How well do first-principles methods describe C9H9NO2 (P-1)?

Volume
- calculated, HSE06+D3: 8.971 Å³/atom
- calculated, rVV10: 8.762 Å³/atom
- calculated, r2SCAN+D3(BJ): 8.757 Å³/atom
- calculated, r2SCAN+rVV10: 8.71 Å³/atom
- experiment: 9.20 Å³/atom (150 K, diffraction)